First-principles data

Within PET-OMat-S (machine-learned potential), ZrPdSb [Pnma, #62] is found to have a volume of 20.0 Å³/atom. Measurements on it find a volume of 19.17 Å³/atom (diffraction).
Within PET-OMat-S (machine-learned potential), Sn3GeTe4 [Cmmm, #65] is found to have a volume of 31.4 Å³/atom.
Within hybrid DFT (HSE06), MgAu5Sn [P4/mmm, #123] is found to have a volume of 19.5 Å³/atom.
Within PET-OMat-S (machine-learned potential), MnCoPd2Ni8 [P-1, #2] is found to have a volume of 11.8 Å³/atom.
Ruddlesden–Popper Sr3V2O7 (+1.2% [100] uniaxial strain) was studied in DFT (r2SCAN), where its volume equals 12.5 Å³/atom.
RuPtNiAl [F-43m, #216] was studied in MACE-MPA-0 (machine-learned potential), where its volume equals 13.7 Å³/atom.
ScCu2Zn [P4/mmm] was studied in hybrid DFT (HSE06), where its volume equals 15.2 Å³/atom.
La2Lu2SiGeO [Cmmm, #65] was studied in SevenNet-l3i5 (machine-learned potential), where its volume equals 23.2 Å³/atom.